Calculated properties

monoclinic GeSi11 (Cm, no. 8) (+3.6% (001) biaxial strain) was studied in GFN1-xTB (tight binding), where its volume equals 23 Å³ per atom.

TiWO5 (I4mm) was studied in MACE-MPA-0 (machine-learned potential) (remark: without LO-TO splitting), where its highest zone-center phonon frequency equals 919 cm⁻¹.

Sr2ZrSnO6 (P4/mcc) was studied in rigid-ion Morse (force field), where its volume equals 14 Å³ per atom.

orthorhombic HfTa3Si4 (hafnium tantalum silicide) (Pmmm, no. 47) was studied in DFT-PBEsol, where its density of states within about 0.2 eV of the Fermi level equals 0.419 states/eV per atom.

paraelectric LiTaO3 (uniaxial strain ∥ [1-100]: -2.25%, transverse dimensions constant) was studied in SevenNet-l3i5 (machine-learned potential) (remark: without LO-TO splitting), where its highest zone-center phonon frequency equals 899 cm⁻¹.

Within DFT-PBEsol, TiCo6Ge6 (P6/mmm) (+2% biaxial strain in the (11-20) plane) is found to have a lattice constant a of 5.021 Å, a lattice constant c of 7.793 Å, a density of 8.309 g/cm³, a mean distance to the nearest neighbour of 2.447 Å, a shortest distance from Ge to its first shell of neighbours of 2.408 Å and a longest distance from Ge to its first shell of neighbours of 2.605 Å.

Within DFT (r2SCAN), B1 TbAs (uniaxial strain ∥ [110]: +1%, transverse dimensions constant) is found to have a density of states within about 0.2 eV of the Fermi level of 0.058 states/eV per atom, a spin polarisation near the Fermi level of 65.94 %, a largest spin moment on one atom of 5.828 μB, an energy relative to the unstrained cell of 0.499 meV/atom and a uniaxial stress, positive in tension of 0.704 GPa. Experiment gives unstrained TbAs (Fm-3m) an ordered moment of 7.7 μB (for Tb, at a low temperature, by neutron diffraction).

hexagonal Ti4CoAlN2 (titanium cobalt aluminum nitride) (P-6m2, no. 187) was studied in DFT (r2SCAN), where its lattice constant a equals 2.951 Å, its lattice constant c equals 13.06 Å, its density equals 5.148 g/cm³, its mean distance to the nearest neighbour equals 2.230 Å, its shortest distance from Ti to its first shell of neighbours equals 2.074 Å and its longest distance from Ti to its first shell of neighbours equals 2.096 Å.

Within HSE06@PBE, a two-dimensional crystal of GaTe (gallium telluride) (at the lattice parameters of GaSe) is found to have an ionization potential of 4.6 eV.

Within SevenNet-0 (machine-learned potential), tetragonal Ca2Al3As3 (calcium aluminum arsenide) (P4mm, no. 99) is found to have a formation energy of -0.5 eV per atom.

TlFe5O8 (C2/m) was studied in PBE+U, where its volume equals 12 Å³ per atom.

rhombohedral Li8VO6 (lithium vanadium oxide) (R-3, no. 148) (+2.25% (0001) biaxial strain) was studied in DFT (r2SCAN) (remark: doubtful), where its spin polarisation near the Fermi level equals 100 %.

cubic HfTa3C4 (hafnium tantalum carbide) (Pm-3m, no. 221) was studied in PET-OMAD-S (machine-learned potential), where its longitudinal speed of sound in a polycrystal equals 5.949 km/s, its transverse speed of sound in a polycrystal equals 3.362 km/s and its elastic Debye temperature equals 497.6 K.

Within rev-vdW-DF2, monoclinic H4SnN2F2 (C2/m, no. 12) (under +0.75% shear between [001] and [010]) is found to have a calculated band gap of 3.0 eV.

Within PBE+D3(BJ), monoclinic ordered In0.25Ga0.75Se (Cm, no. 8) (uniaxial strain ∥ [100]: +2.25%, transverse dimensions constant) is found to have a mean distance to the nearest neighbour of 2.501 Å, a shortest distance from In to its first shell of neighbours of 2.595 Å and a longest distance from In to its first shell of neighbours of 2.636 Å.

Within DFT-PBEsol, tetragonal intermetallic LaMnZn2 (P4/mmm, no. 123) (-1.5% (001) biaxial strain) is found to have a strain normal to the (001) plane of 1.515 %.

Within GLLB-SC, a two-dimensional crystal of ordered W0.5Mo0.5Te2 (biaxially strained in plane by +1.6%) is found to have a hole mass (harmonic mean over directions) of 0.459 m_e.

Within DFT-PBEsol, Na2ZnSnO4 (C2221) (on the lattice of Na2ZnGeO4) is found to have a mean distance to the nearest neighbour of 1.974 Å and a mean distance from the Sn site to its 4 nearest neighbours of 1.946 Å.

monoclinic GeSSe (C2, no. 5) (ordered variant in C2) was studied in DFT (LDA) (remark: doubtful: it includes the strain energy of another functional's geometry), where its formation energy equals -0.3 eV per atom.

Within DFT (LDA), cubic Co3AlB (cobalt aluminum boride) (Pm-3m, no. 221) (remark: doubtful) is found to have a density of states within about 0.2 eV of the Fermi level of 0.899 states/eV per atom.

orthorhombic intermetallic IrCu (Cmmm, no. 65) was studied in DFT-PBE, where its volume equals 14 Å³ per atom.

Within DFT-PBE, rhombohedral K4ZnP2 (potassium zinc phosphide) (R-3m, no. 166) (-0.5% (0001) biaxial strain) is found to have an energy relative to the unstrained cell of 0.453 meV/atom and a mean in-plane stress, positive in tension of -0.200 GPa.

rhombohedral LaInSc2O6 (lanthanum indium scandium oxide) (R3, no. 146) (at the lattice parameters of LaYSc2O6) was studied in DFT-PBEsol, where its calculated smallest direct gap equals 2.959 eV.

β-Si3N4 (+1.5% (0001) biaxial strain) was studied in DFT-PBEsol (remark: doubtful), where its mean electron effective mass equals 0.83 electron masses. In the lab, Si3N4 (amorphous) shows an electron mass of 0.5 m_e (film, approximate value).

Within DFT (LDA), ScB4N5 (R3m) (remark: doubtful: it includes the strain energy of another functional's geometry) is found to have a formation energy of -1.3 eV per atom.

Within PET-MAD-S 1.6 (machine-learned potential), rhombohedral ordered Al1.5Ga0.5O3 (R-3, no. 148) (R-3 ordered phase, 50% dissimilar pairs) is found to have a volume of 9 Å³ per atom.

Within DFT-PBE, tetragonal IrCoNiSi6 (iridium cobalt nickel silicide) (I4mm, no. 107) (+3% biaxial strain in (001), no Poisson relaxation) is found to have a calculated band gap of 0.0 eV.

In2Te5 (I4/m) (+2.25% uniaxial strain along [001], other dimensions held) was studied in GLLB-SC, where its calculated smallest direct gap equals 1.452 eV.

Within DFT (LDA), monoclinic K2S2O4ClF (Pm, no. 6) (-3% [100] uniaxial strain) (remark: doubtful: it relaxed to a cell whose proportions differ from the given one's by over 8%) is found to have a hole mass (harmonic mean over directions) of 0.394 m_e, an energy relative to the unstrained cell of 2.965 meV/atom and a uniaxial stress, positive in tension of -1.891 GPa.

A sheet of WMoS4 (+1.5% biaxial strain in its plane) was studied in DFT-PBE, where its ionization potential equals 5.7 eV.

hexagonal WMoS2Se2 (P-6m2, no. 187) (+3.6% biaxial strain in (0001), no Poisson relaxation) was studied in GFN1-xTB (tight binding) (remark: doubtful: it relaxed to a cell whose proportions differ from the given one's by over 8%), where its lowest optical phonon at the zone centre (negative if imaginary) equals 19.09 cm⁻¹.

monoclinic ordered In0.375Ga0.625N (Pm, no. 6) (+1% (001) biaxial strain) was studied in DFT-PBEsol, where its energy relative to the unstrained cell equals 2.329 meV/atom and its mean in-plane stress, positive in tension equals 3.021 GPa.